Simulation summary

Mn2Co3Al [Cmmm, no. 65], +2.25% (100) biaxial strain by DFT (PBEsol) (remark: without LO-TO splitting) → highest optical phonon frequency at Γ 384 cm^-1
Ba2SnPb3O6 [P1, no. 1] by BEEF-vdW (remark: doubtful) → harmonic average of the effective mass of holes over crystal directions 1.138 mₑ
Hf3NbC2Si2 [P3m1, no. 156] by PET-OMat-S (machine-learned potential) → VRH shear modulus G 101.2 GPa, E_Hill 253.3 GPa, elastic stiffness constant C11 269.1 GPa, elastic stiffness constant C12 100.9 GPa, elastic stiffness constant C13 120.8 GPa, elastic stiffness constant C33 317.9 GPa
CsRbK4Te2H2 [I4/mmm, no. 139], uniaxial [110] strain of -1.5% by PET-MAD-S 1.6 (machine-learned potential) → energy relative to the unstrained structure 0.630 meV atom⁻¹, uniaxial stress (tension positive) -0.413 GPa
Rb2SeBr4 [I4/mmm, no. 139], +2% (110) biaxial strain by DFT (PBEsol) (remark: without LO-TO splitting) → highest optical phonon frequency at Γ 180 cm^-1
Rb2Sb2STe2Se [P1, no. 1] by DFT (PBEsol) → bulk elastic modulus 12 GPa
GaAl2NP2 [P3m1, no. 156], +0.5% (0001) biaxial strain by r2SCAN meta-GGA (remark: without LO-TO splitting) → highest optical phonon frequency at Γ 596 cm^-1
NaScSTe [Cc, no. 9] by HSE06 hybrid DFT → computed direct band gap 2.662 eV, harmonic average of the effective mass of holes over crystal directions 0.531 mₑ
Ca2MgNP [P4/mmm, no. 123] by SCAN → computed band gap E_g 0.00 eV
B3 BeSe, at a pressure of 20 GPa by r2SCAN meta-GGA → mean atomic volume 14.4 Å³ per atom
ZrHfRu2 [P4/mmm, no. 123], at the lattice parameters of ZrTaRu2 by DFT (PBEsol) → bulk resistivity at room temperature 6.8 micro-ohm cm
Ba2AlTe4 [P21/m] by PET-OMat-S (machine-learned potential) → enthalpy of formation -1.21 eV/atom
Ca2CuS3 [Immm, no. 71] by SevenNet-l3i5 (machine-learned potential) → minimum optical phonon frequency ω_min at the Γ point (imaginary modes negative) 77.80 cm^-1
3R-MoS2, uniaxial [11-20] strain of +3% by B3LYP → computed band gap E_g 1.70 eV
Sc2ZrAuCu2Al3 [Amm2] by vdW-DF3-opt2 → mean atomic volume 17.1 Å³ per atom
In2AlBN4 [Amm2, no. 38] by mBEEF → computed direct band gap 0.938 eV
wurtzite InAs [P63mc, no. 186], uniaxial [0001] strain of -1.6% by vdW-DF2 → mean atomic volume 32.1 Å³ per atom [expt.: unstrained InAs (F-43m): volume 27.79 Å³/atom (diffraction)]
AgInSn [Ima2, no. 46] by r2SCAN meta-GGA → minimum optical phonon frequency ω_min at the Γ point (imaginary modes negative) 35.27 cm^-1
SrCaPt2Ga [Imm2], -1% biaxial strain in the (010) plane by DFT-LDA → density of states N(E) averaged over approximately E_F ± 0.2 eV 0.398 states/eV per atom
K2Ti2F4Br3Cl [I4mm, no. 107] by DFT-LDA → computed band gap E_g 0.00 eV
AlN [F-43m, no. 216], at a pressure of 4 GPa by PBEsol on HSE06 bands + spin-orbit coupling → direction-averaged μ_e at 300 K 602.3 cm2/V·s, 300 K hole mobility μ_p, avg. over crystal directions 25.88 cm2/V·s [expt.: AlN (P63mc) at ambient pressure: electron mobility 426 cm²/(V s); AlN (wurtzite, P63mc) at ambient pressure: hole mobility 14 cm²/(V s) (highest value)]
In2Al2NP3 [Amm2], -4.5% biaxial strain in the (001) plane by MACE-MPA-0+D3(BJ) (machine-learned potential) (remark: without LO-TO splitting) → highest optical phonon frequency at Γ 609 cm^-1
Cu2CdSnSeTe3 [Cm, no. 8], uniaxial [010] strain of -1.5% by r2SCAN meta-GGA → energy relative to the unstrained structure 1.225 meV atom⁻¹, uniaxial stress (tension positive) -0.911 GPa
BaPdO3 [P63mc, no. 186] by DFT (PBEsol) → CBM effective mass 1.50 mₑ